Computed values

Crystal	Symmetry	Case	expt.	Theory	Remark	Result
CuAu-ordered GaSb0.5As0.5	-	-	-	r²SCAN	-	lattice parameter a 4.175 Å; lattice parameter c 5.902 Å; density 5.425 g/cc; avg. NN distance r_NN 2.529 Å; minimum distance from As to its nearest neighbors 2.499 Å; distance from As to its farthest first-shell neighbor 2.499 Å
hexagonal close-packed lithium metal	-	biaxial ε_∥ = +2.4%, (11-20) plane	unstrained Li (P63/mmc): volume = 21.34 Å³/atom (78 K, diffraction)	optB88-vdW	-	average volume per atom 20.7 Å3/atom
ordered Mg0.5Zn0.5O	Pmn2_1, #31	-	-	rigid-ion Morse (force field)	-	G_H 33.82 GPa; VRH-averaged elastic modulus E 93.67 GPa
As1 Co1 O3	P4mm, #99	pressurized to 6 GPa	-	GGA-PBEsol	-	D(E) averaged from about 0.2 eV below to about 0.2 eV above E_F 0.429 states/eV per atom
ZrSi5N8	I-4	-	-	PET-OMat-S+D3(BJ) (machine-learned potential)	-	stiffness matrix element C11 36.27 GPa; stiffness matrix element C12 491.2 GPa; stiffness matrix element C13 180.3 GPa; stiffness matrix element C33 247.3 GPa; stiffness matrix element C44 114.8 GPa
ordered Sn0.5Si0.5O2	R-3m, #166	pressurized to 8 GPa	-	r²SCAN	-	average volume per atom 21.0 Å3/atom
cubic perovskite PTO	-	-	-	r2SCANh	-	theoretical electronic band gap 2.62 eV
intermetallic TiMoAl6	P4/mmm, #123	biaxial ε_∥ = -1.2%, (001) plane	-	LDA	-	D(E) averaged from about 0.2 eV below to about 0.2 eV above E_F 0.311 states/eV per atom; E_strained − E_unstrained 4.545 meV atom⁻¹; mean in-plane stress σ_∥ (positive = tensile) -4.102 GPa
tetragonal STO	-	-	band gap = 3.26 eV (perovskite, single crystal, 3 K, optical absorption)	GLLB-SC	-	theoretical E_g^dir 3.898 eV
In2S3 (indium(III) sulfide)	Cc, #9	-	-	GGA-PBEsol	-	harmonic average of the effective mass of holes over crystal directions 0.591 m_0
BaSrRuPbO6	I-4	-	-	GGA-PBEsol	doubtful: it includes the strain energy of another functional's geometry	ΔH_f -1.82 eV per atom
Sc2GaN3 (scandium gallium nitride)	P-3m1, #164	-	-	GW (G0W0 from PBEsol)	-	theoretical electronic band gap 1.82 eV
alpha-rhombohedral boron	-	-	volume = 7.32 Å³/atom (diffraction)	GGA-PBEsol	-	average volume per atom 7.1 Å3/atom
GaAlO3 (gallium aluminum oxide)	R3m, #160	biaxial ε_∥ = -0.8%, (11-20) plane	-	GGA-PBEsol	-	harmonic average of the effective mass of holes over crystal directions 0.812 m_0; E_strained − E_unstrained 1.431 meV atom⁻¹; mean in-plane stress σ_∥ (positive = tensile) -2.727 GPa
GeS	-	sheet	-	r²SCAN	-	harmonic average of the effective mass of holes over crystal directions 0.635 m_0
BaAl2ZrO6	P4/mmm	-	-	HSE06@PBE	-	theoretical electronic band gap 3.60 eV
ordered Mg0.5Cd0.5Se	R3m, #160	-	-	GGA-PBE	-	stiffness matrix element C33 73.95 GPa; stiffness matrix element C44 13.45 GPa; ν (Hill average) 0.346; speed of sound (longitudinal, polycrystalline) 3.902 km s⁻¹; transverse sound velocity v_t of the polycrystalline aggregate 1.895 km s⁻¹; Debye temperature from elastic constants 207.9 K
Hf3ZrO8	Amm2	+2% uniaxial strain along [001]	-	r²SCAN	-	E_strained − E_unstrained 3.649 meV atom⁻¹; uniaxial normal stress (compression negative) 5.550 GPa
Mn5Re2O12 (manganese rhenium oxide)	C2/m, #12	-	-	r²SCAN	-	highest spin magnetic moment among all atomic sites 4.400 μB
Li2 O6 Sb1 Ta1	P4/m, #83	-	-	SevenNet-l3i5 (machine-learned potential)	-	average volume per atom 11.5 Å3/atom
Ge1 Si13	Cm, #8	biaxial ε_∥ = -1.5%, (001) plane	-	GGA-PBEsol	-	lattice parameter a 12.59 Å; cell length b 3.798 Å; lattice parameter c 11.68 Å; density 2.619 g/cc; avg. NN distance r_NN 2.335 Å; minimum distance from Ge to its nearest neighbors 2.369 Å
CaMnSSe	Cm	+0.8% uniaxial strain along [100]	-	AM05	-	total magnetic moment per atom 0.00 Bohr magnetons per atom
α-cesium chloride	Pm-3m, #221	biaxial ε_∥ = +1.5%, (110) plane	unstrained CsCl (Pm-3m): volume = 34.84 Å³/atom (diffraction)	r²SCAN	-	average volume per atom 36.2 Å3/atom
VNiSi (vanadium nickel silicide)	F-43m, #216	-	-	GGA-PBE	-	D(E) averaged from about 0.2 eV below to about 0.2 eV above E_F 1.300 states/eV per atom; ⟨v_F⟩ 1.446 10⁵ m/s; spin polarisation near the Fermi level 79.80 %; highest spin magnetic moment among all atomic sites 0.768 μB